Calculated properties

SOGGA11-X gives the point defect V_Te^{×} (site 6 of 6) in Zn3Cd2MgTe6 (space group Pmm2) (calculated in a cell of 24 atoms) a calculated largest energy gap near the Fermi level of 3.070 eV and a calculated energy of the lowest unoccupied state relative to the highest occupied state of 3.070 eV.
DFT-HSE06 predicts that the point defect Y_Bi in rhombohedral perovskite AlBiO3 (25% Y-doped) has a calculated largest energy gap near the Fermi level of 4.451 eV and a calculated energy of the lowest unoccupied state relative to the highest occupied state of 4.451 eV.
DFT-HSE06 gives a neutral Cu vacancy in K3Cu3P2 (space group R-3m) (32-atom cell) (remark: doubtful: a hybrid seldom loses a moment, so this one has probably kept a false state from its start) a calculated largest energy gap near the Fermi level of 1.395 eV, a calculated energy of the lowest unoccupied state relative to the highest occupied state of 0.000 eV, a total spin magnetic moment of the cell of 0.000 μ_B and a largest atomic spin magnetic moment of 0.000 μ_B.
DFT-HSE06 predicts that the point defect V_Bi^{×} in BiSrLi (space group Pnma) (calculated in a cell of 24 atoms) has a calculated largest energy gap near the Fermi level of 0.485 eV, a calculated energy of the lowest unoccupied state relative to the highest occupied state of 0.019 eV, a total spin magnetic moment of the cell of 1 μ_B and a largest atomic spin magnetic moment of 0.051 μ_B.
DFT-HSE06 gives a neutral In vacancy (site 3 of 3) in In6AlSb7 (space group I-4m2) (28-atom cell) a calculated largest energy gap near the Fermi level of 0.280 eV and a calculated energy of the lowest unoccupied state relative to the highest occupied state of 0.000 eV.
HSEsol predicts that the point defect As_Sc in thortveitite-type Sc2Ge2O7 (1 out of 6) has a calculated largest energy gap near the Fermi level of 5.218 eV and a calculated energy of the lowest unoccupied state relative to the highest occupied state of 5.218 eV.
DD-r2SCANH predicts that Fe substituting for Al in delafossite CuAlO2 (space group R-3m) (1 in 16) (remark: doubtful) has a calculated largest energy gap near the Fermi level of 2.726 eV.
rev-vdW-DF2 gives the point defect Se_S (site 1 of 4) in Ta2Cu3Tl3S8 (space group P1) (1 out of 16) a calculated largest energy gap near the Fermi level of 1.853 eV and a calculated energy of the lowest unoccupied state relative to the highest occupied state of 1.853 eV.
DFT-HSE06 gives the point defect N_i^{×} in In6NP5 (space group Pmm2) (calculated in a cell of 24 atoms) a calculated largest energy gap near the Fermi level of 0.373 eV, a calculated energy of the lowest unoccupied state relative to the highest occupied state of 0.373 eV, a total spin magnetic moment of the cell of 1 μ_B and a largest atomic spin magnetic moment of 0.230 μ_B.
HSE06+D3(BJ) gives the point defect Au_Ag in InAgP2Se6 (space group P-31c) (1 out of 4) a calculated largest energy gap near the Fermi level of 1.264 eV and a calculated energy of the lowest unoccupied state relative to the highest occupied state of 1.264 eV.
HSEsol gives WMoSe4 (space group R3m) a calculated largest energy gap near the Fermi level of 1.399 eV and a calculated energy of the lowest unoccupied state relative to the highest occupied state of 1.399 eV. Experimentally, Mo0.5W0.5Se2 (monolayer, P63/mmc) has an optical gap of 1.65 eV (monolayer, 12 K, photoluminescence).
DFT-r2SCAN gives Fe substituting for Si in orthorhombic ZnSiN2 (space group Pna21) (12.5% Fe) a calculated largest energy gap near the Fermi level of 1.087 eV and a calculated energy of the lowest unoccupied state relative to the highest occupied state of 0.154 eV.
DD-PBE0 gives the point defect V_Ga^{×} in ordered Ba0.5Sr0.5Ga2O4 (space group Imm2) (calculated in a cell of 28 atoms) (remark: doubtful: the run may have ended in a false, metastable or unconverged electronic or spin state) a calculated largest energy gap near the Fermi level of 2.741 eV, a calculated energy of the lowest unoccupied state relative to the highest occupied state of 2.741 eV and a largest atomic spin magnetic moment of 0.742 μ_B.
DFT-HSE06 predicts that Tl2TeCl2Br4 (space group C2/m) has a calculated largest energy gap near the Fermi level of 2.763 eV and a calculated energy of the lowest unoccupied state relative to the highest occupied state of 2.763 eV.
M05-2X gives the point defect Sn_Sb in Cu2Ba3Cs2Sb2S10 (space group P-1) (1 out of 4) (remark: doubtful) a calculated largest energy gap near the Fermi level of 2.602 eV and a calculated energy of the lowest unoccupied state relative to the highest occupied state of 2.602 eV.
TPSSh predicts that ordered GaP0.25As0.75 (space group P3m1) has a calculated largest energy gap near the Fermi level of 1.306 eV and a calculated energy of the lowest unoccupied state relative to the highest occupied state of 1.306 eV. In experiments on GaP0.25As0.75 (alloy, F-43m), the band gap is 1.72 eV (film, photoluminescence).